rSCAN predicts that the Ti-Mo-Al compound Ti₄MoAl₃ (P4/mmm) has a calculated band gap of 0.00 eV.
DFT (LDA) gives Pu₂O₂Te (P3̄m1) (remark: doubtful) a calculated band gap of 0.00 eV. As measured, Pu2O2Te (I4/mmm) has a band gap of 0.65 eV (resistivity against temperature).
DFT (r2SCAN) predicts that GeO2 (Pbca) has a calculated band gap of 2.82 eV. When GeO2 (rutile, P42/mnm) is measured, the optical gap is 5.35 eV (direct-allowed transition).
DFT-PBEsol gives CdGe₂O₅ (P1̄) a calculated band gap of 1.66 eV.
B1WC predicts that ScGe₂BiTe₅ (P3m1) has a calculated band gap of 1.22 eV.
hybrid DFT (HSE06) gives NpPt (Cmcm) (+1% biaxial strain in the (001) plane) a calculated band gap of 0.00 eV.
hybrid DFT (HSE06) gives the Ti-Ta-Re compound TiTa₄Re₅ (P4/mmm) a calculated band gap of 0.00 eV.
DFT (LDA) predicts that SiTe (P63mc) has a calculated band gap of 0.00 eV. Experiment gives SiTe (amorphous) an optical gap of 1.24 eV (mobility edge to mobility edge transition, pump-probe reflectivity).
mBEEF gives the Zr-Nb-Ga compound ZrNbGa (I4/mmm) a calculated band gap of 0.00 eV.
vdW-DF-cx predicts that ordered Sn₀.₆₂₅Ge₀.₃₇₅O (P4mm) has a calculated band gap of 0.48 eV.
DSH predicts that C₁₀H₂₀N₆NiO₈S₂ (P1̄) (under an applied pressure of 1 GPa) has a calculated band gap of 6.98 eV.
hybrid DFT (HSE06) predicts that the lead hafnium sulfide PbHfS₃ (R3c) has a calculated band gap of 1.91 eV.
SCAN+rVV10 gives the Sc-Ir compound Sc₄Ir₃ (R3̄m) a calculated band gap of 0.00 eV.
DFT (r2SCAN) gives the Pd-Ag compound Pd₄Ag₅ (C2/m) ((001) in-plane biaxial strain of +1.5%, no out-of-plane cell relaxation) a calculated band gap of 0.00 eV.
DD-r2SCANH predicts that CsPo (Pbam) ((001) biaxial strain, ε = +1%) has a calculated band gap of 1.64 eV.
hybrid DFT (HSE06) predicts that CuCdAlS3 (Cm) has a calculated band gap of 1.96 eV.